Within revPBE, trigonal ordered Si0.5Ge0.5 (No. 164) is found to have a mean atomic volume of 22 Å^3/atom.

tetragonal GeS4Sb2 (No. 119) was studied in DFT (LDA), where its mean atomic volume equals 22 Å^3/atom.

Within optB88-vdW, monoclinic NiPd (No. 12) is found to have a magnetization M of 0.5 Bohr magnetons per atom.

Within DFT-PBEsol, tetragonal Al2CaO6Zr (No. 123) (lattice parameters set to PbAl2ZrO6 values) is found to have a mean nearest-neighbor separation of 1.992 angstrom and a ⟨dNN⟩ (Ca site, 12-fold coordination) of 2.727 angstrom.

Within DFT-PBEsol, cubic O6Pb2SiTi (No. 225) is found to have a S-wave velocity of the polycrystalline material of 3.531 km s⁻¹ and a Debye characteristic temperature from elastic data of 525.5 K.

Within GFN1-xTB (tight binding), orthorhombic B2NP (No. 35) (at 6 GPa) is found to have a mean atomic volume of 11 Å^3/atom.

Within DFT-PBEsol, rhombohedral ordered Hf0.4Zr0.6C (No. 166) is found to have a calculated bandgap energy of 0.0 eV.

Measurements on unstrained Y2O3 (Ia-3) find a highest zone-centre phonon of 592 cm⁻¹ (powder, Raman). Within DFT-PBE, hexagonal yttrium oxide (Y2O3) (No. 191) (lattice parameters set to La2O3 values) (remark: without LO-TO splitting) is found to have a top zone-centre optical mode of 471 cm⁻¹.

cubic Ru5Ti3 (No. 229) was studied in SevenNet-l3i5 (machine-learned potential), where its modulus of rigidity (Hill average) equals 67.84 GPa, its polycrystalline Young's modulus (Hill) equals 186.7 GPa, its second-order elastic constant C11 equals 336.1 GPa, its second-order elastic constant C12 equals 207.4 GPa, its second-order elastic constant C44 equals 70.26 GPa and its Poisson's ratio (Voigt–Reuss–Hill average) equals 0.376.

Within DFT-PBEsol, cubic AgAlNi2 (No. 216) (at 3 GPa) is found to have a density of states within about 0.2 eV of the Fermi energy of 0.558 states/eV per atom and an average Fermi velocity of 5.745 10⁵ m/s.

In the lab, Pb (Fm-3m) shows a volume of 30.33 Å³/atom (diffraction). Within DFT (LDA), cubic lead (Pb) (No. 225) is found to have a mean atomic volume of 30 Å^3/atom.

tetragonal ordered Sc0.5Al0.5N (No. 123) (biaxially strained by +1% in the (001) plane) was studied in DFT-PBE (remark: without LO-TO splitting), where its top zone-centre optical mode equals 623 cm⁻¹.

A sheet of ZrTiSn2Te8 was studied in DFT-PBEsol, where its vacuum work function equals 5.1 eV.

orthorhombic B4DyFe (No. 55) was studied in DFT-PBE, where its formation energy equals -0.6 eV/atom.

PdS2 (P-3m1) was studied in LDA (VWN) (remark: doubtful: it includes the strain energy of another functional's geometry), where its relative energy vs. the Pbca polymorph equals 26.68 meV atom⁻¹.

Within DFT-r2SCAN, ZrSiCSn (Pmm2) is found to have a formation energy of 0.3 eV/atom.